1. Ti$_{2}$CrCN$_{2}$ in Fmm2, No. 42, under 8 GPa: N12-SX magnetic moment 0.0 μ_B/atom
2. MnAl in Pm-3m, No. 221: HSE magnetic moment 1.7 μ_B/atom
3. GdCoPb$_{5}$ in P4/mmm, No. 123, (001) biaxial strain, ε = -1%: HISS magnetic moment 1.3 μ_B/atom
4. V$_{5}$RuFe$_{4}$ in P4/mmm, No. 123: PBEsol+SOC magnetic moment 0.4 μ_B/atom
5. WV$_{3}$O$_{8}$ in Cmmm, No. 65, (001) biaxial strain, ε = +2%: DFT-LDA magnetic moment 0.4 μ_B/atom
6. MnCo3 in P-6m2: HSE12s magnetic moment 2.4 μ_B/atom; vs expt.: Co0.75Mn0.25 (alloy, Fm-3m): saturation moment per atom = 0.5 μB (magnetisation)
7. SrV2MoO8 in C2/m: GGA-PBEsol (remark: doubtful: it relaxed to a cell whose proportions differ from the given one's by over 8%) magnetic moment 0.1 μ_B/atom
8. Ti$_{3}$PtO in Pm-3m, No. 221: r²SCAN (remark: doubtful) magnetic moment 0.2 μ_B/atom